Computed values

Compound	Symmetry	Functional	Result	measured
NaPdF5	C2/c	r²SCAN	net magnetic moment 0.00 μB/atom	-
CaAlBO4	I-4	PBE	formation energy -2.73 eV/atom	-
Y-Pt-Sn compound YPt2Sn2	P21/m	r²SCAN	volume 21.9 Å³/atom	-
K2Hg2O3 (potassium mercury oxide)	Pmmn	r²SCAN	net magnetic moment 0.00 μB/atom	-
zabuyelite (lithium carbonate)	C2/c	r²SCAN+D4	formation energy -2.05 eV/atom	formation enthalpy = -1200 kJ/mol (thermochemical compilation)
Sm3PbC (samarium lead carbide)	Pm-3m	PBEsol with Hubbard-I f levels	calculated gap in the Hubbard-I limit, where it is zero or a 4f level sets it 0.0 eV	-
K2CuRhCl6 (potassium copper rhodium chloride)	Fm-3m	r²SCAN+rVV10	volume 22.2 Å³/atom	-
Na2MgCl4	Pbam	diffusion Monte Carlo on cohesion (with LDA's fixed nodes, against r²SCAN)	correction by diffusion Monte Carlo to the cohesive energy 0.04 eV per atom	-